RuWO5 (Amm2), (010) surface, 9.8 Å film by DFT-LDA -> E_vac − EF 5.50 eV
InZrCN, slab model of the (110) surface, thickness ≈ 9 Å, indices referred to the ordered cell by DFT (PBE) -> E_vac − EF 3.53 eV
C54 TiSi₂(001), thickness t = 10.6 Å by vdW-DF-C09 -> E_vac − EF 3.60 eV [observed: TiSi2 (Fddd): work function 3.95 eV]
PdCoO₂ delafossite(101̄0), thickness t = 5.0 Å by DFT (PBE) -> E_vac − EF 5.68 eV [observed: PdCoO2 (R-3m): work function 7.8 eV (single crystal, (0001) face, scanning tunnelling microscopy)]
bcc Au(110), thickness t = 4.6 Å by DFT (PBEsol) -> E_vac − EF 5.47 eV [observed: Au (fcc, Fm-3m): work function 5.37 eV ((110) face)]
GeSc₂Te₄, Ga_Ge defect in a sheet, 1/4 substitution by DFT (PBEsol) -> E_vac − EF 5.51 eV
NbCo₂Al(110) (P4/mmm), thickness t = 4.0 Å by r2SCAN meta-GGA -> E_vac − EF 4.22 eV
CoCuTe₄(001) (P2₁/c), thickness t = 9.5 Å by DFT (PBE) -> E_vac − EF 4.54 eV
SnP(100) (I4mm), thickness t = 9.5 Å by DFT (PBEsol) -> E_vac − EF 4.91 eV
TaSnSe₄ (P2/m), isolated sheet, layer count 3 by r2SCAN meta-GGA -> E_vac − EF 5.39 eV
LaBi3, (111) film, about 9 Å thick, with Pb for the outermost Bi by HSE06 hybrid DFT (remark: doubtful: the step to a band edge, which was taken from another method's bands, may not hold here) -> E_vac − EF 3.67 eV
Ta₂Nb₂CN₃(010) (C2/m), thickness t = 4.5 Å by DFT (PBE) -> E_vac − EF 4.08 eV